{"compound": "Rb2NiTe2", "space_group": "Immm", "system": "+4.5% shear strain between [100] and [010]", "method": "PET-MAD-S 1.6 (machine-learned potential)", "remark": "without LO-TO splitting", "top zone-centre optical mode [cm-1]": 248}
{"compound": "tetragonal Cu2ZnP2", "space_group": "I4/mmm, No. 139", "method": "DFT-PBEsol", "remark": "without LO-TO splitting", "top zone-centre optical mode [cm-1]": 498}
{"compound": "Au2HgSn", "space_group": "P-6m2", "method": "MACE-MPA-0 (machine-learned potential)", "remark": "without LO-TO splitting", "top zone-centre optical mode [cm-1]": 142}
{"compound": "cubic Ta4GeC3", "space_group": "P-43m, No. 215", "method": "DFT (LDA)", "remark": "without LO-TO splitting", "top zone-centre optical mode [cm-1]": 700}
{"compound": "Cs2PtCl6", "space_group": "Fm-3m", "system": "+0.75% uniaxial strain along [001]", "method": "DFT-PBE", "remark": "without LO-TO splitting", "top zone-centre optical mode [cm-1]": 317, "experiment": "unstrained Cs2PtCl6 (Fm-3m): highest zone-centre phonon = 338.9 cm⁻¹ (low-temperature Raman)"}
{"compound": "La2YAlO6", "space_group": "P3m1", "method": "DFT-PBE", "remark": "without LO-TO splitting", "top zone-centre optical mode [cm-1]": 666}
{"compound": "zinc-blende GaSb", "space_group": "F-43m", "system": "+0.8% biaxial strain in the (110) plane", "method": "PBE+D4", "remark": "doubtful: the pseudopotential, basis or grid may have caused an error; without LO-TO splitting", "top zone-centre optical mode [cm-1]": 224, "experiment": "GaSb (F-43m): highest zone-centre phonon = 226 cm⁻¹ (by Raman scattering, on a bulk sample)"}
{"compound": "orthorhombic NbAlO4", "space_group": "Pnc2, No. 30", "system": "ε_biax = -1.5% in the (100) plane", "method": "MACE-MPA-0 (machine-learned potential)", "remark": "without LO-TO splitting", "top zone-centre optical mode [cm-1]": 855}
{"compound": "cubic OsGe", "space_group": "P213, No. 198", "method": "DFT-PBEsol", "remark": "without LO-TO splitting", "top zone-centre optical mode [cm-1]": 312}
{"compound": "orthorhombic AlGa2As2Sb", "space_group": "Imm2, No. 44", "system": "uniaxial [100] strain of -2.25%, laterally clamped", "method": "DFT-r2SCAN", "remark": "without LO-TO splitting", "top zone-centre optical mode [cm-1]": 372}
{"compound": "monoclinic AlGa3In2P6", "space_group": "Cm, No. 8", "method": "PET-OMAD-S (machine-learned potential)", "remark": "without LO-TO splitting", "top zone-centre optical mode [cm-1]": 384}
{"compound": "B1 HfN", "method": "DFT-PBE", "remark": "without LO-TO splitting", "top zone-centre optical mode [cm-1]": 487}
{"compound": "wurtzite ZnS", "method": "PBE+D3(BJ)", "remark": "without LO-TO splitting", "top zone-centre optical mode [cm-1]": 339, "experiment": "ZnS (F-43m): highest zone-centre phonon = 276.9 cm⁻¹ (inelastic neutron scattering at room temperature)"}
{"compound": "alpha-alane (AlH3)", "system": "ε_biax = -1.6% in the (0001) plane", "method": "MACE-MPA-0 (machine-learned potential)", "remark": "without LO-TO splitting", "top zone-centre optical mode [cm-1]": 1949}
{"compound": "α-MoSi2", "space_group": "I4/mmm, No. 139", "system": "ε_biax = +0.75% in the (110) plane", "method": "DFT-PBE", "remark": "without LO-TO splitting", "top zone-centre optical mode [cm-1]": 414, "experiment": "unstrained MoSi2 (I4/mmm): highest zone-centre phonon = 440 cm⁻¹ (Raman scattering)"}
{"compound": "LiF", "system": "+0.8% axial strain in the [001] direction", "method": "DFT-PBEsol", "remark": "without LO-TO splitting", "top zone-centre optical mode [cm-1]": 312, "experiment": "unstrained LiF (Fm-3m): highest zone-centre phonon = 305.2 cm⁻¹"}
{"compound": "orthorhombic Ga2Cr3Nb3", "space_group": "Pmm2, No. 25", "method": "PET-OMat-S (machine-learned potential)", "remark": "without LO-TO splitting", "top zone-centre optical mode [cm-1]": 302}
{"compound": "hexagonal PbTe", "space_group": "P63/mmc, No. 194", "system": "ε_biax = -4.5% in the (0001) plane", "method": "GFN1-xTB (tight binding)", "remark": "without LO-TO splitting", "top zone-centre optical mode [cm-1]": 169, "experiment": "unstrained PbTe (rock salt, Fm-3m): highest zone-centre phonon = 18 cm⁻¹ (5 K, optical spectroscopy)"}
{"compound": "In3Al2As5", "space_group": "Cm", "method": "MACE-MPA-0+D3(BJ) (machine-learned potential)", "remark": "without LO-TO splitting", "top zone-centre optical mode [cm-1]": 350}
{"compound": "rhombohedral PbSnAsBi", "space_group": "R3m, No. 160", "method": "PET-MAD-S 1.6 (machine-learned potential)", "remark": "without LO-TO splitting", "top zone-centre optical mode [cm-1]": 166}
{"compound": "cubic Ga4ZnCdO8", "space_group": "F-43m, No. 216", "method": "MACE-MPA-0+D3(BJ) (machine-learned potential)", "remark": "without LO-TO splitting", "top zone-centre optical mode [cm-1]": 719}
{"compound": "trigonal Hg2PBr", "space_group": "P3m1, No. 156", "method": "PET-OMAD-S (machine-learned potential)", "remark": "without LO-TO splitting", "top zone-centre optical mode [cm-1]": 177}
{"compound": "WS2", "system": "two-dimensional crystal, +1.6% in-plane uniaxial strain perpendicular to the shortest lattice vector", "method": "GFN1-xTB (tight binding)", "remark": "without LO-TO splitting", "top zone-centre optical mode [cm-1]": 446}
{"compound": "trigonal Te", "space_group": "P3121", "system": "+0.75% biaxial strain in the (11-20) plane", "method": "DFT (LDA)", "remark": "without LO-TO splitting", "top zone-centre optical mode [cm-1]": 124, "experiment": "unstrained Te (crystalline tellurium (helical chains), P3121): highest zone-centre phonon = 144 cm⁻¹ (Raman spectroscopy)"}
{"compound": "TaNbSi2", "space_group": "Immm", "method": "PET-OMat-S (machine-learned potential)", "remark": "without LO-TO splitting", "top zone-centre optical mode [cm-1]": 378}
{"compound": "GaAlAs2", "space_group": "P3m1", "method": "GFN1-xTB (tight binding)", "remark": "without LO-TO splitting", "top zone-centre optical mode [cm-1]": 349}
{"compound": "antiperovskite Ca3SnO", "space_group": "Pm-3m", "method": "DFT-r2SCAN", "remark": "without LO-TO splitting", "top zone-centre optical mode [cm-1]": 304}
{"compound": "trigonal ordered HgS0.75Se0.25", "space_group": "P3m1, No. 156", "method": "Stillinger-Weber (force field)", "remark": "without LO-TO splitting", "top zone-centre optical mode [cm-1]": 345}
{"compound": "monoclinic In2La2N3F3", "space_group": "Pm, No. 6", "method": "SevenNet-l3i5+D3(BJ) (machine-learned potential)", "remark": "without LO-TO splitting", "top zone-centre optical mode [cm-1]": 615}
{"compound": "monoclinic Ni2CoFe", "space_group": "Cm, No. 8", "method": "MEAM (force field)", "remark": "without LO-TO splitting", "top zone-centre optical mode [cm-1]": 308}
{"compound": "trigonal TiZrNbO6", "space_group": "P3m1, No. 156", "method": "SevenNet-0 (machine-learned potential)", "remark": "without LO-TO splitting", "top zone-centre optical mode [cm-1]": 466}
{"compound": "chalcopyrite-type SnZnSb2", "method": "PET-MAD-S 1.6 (machine-learned potential)", "remark": "without LO-TO splitting", "top zone-centre optical mode [cm-1]": 204}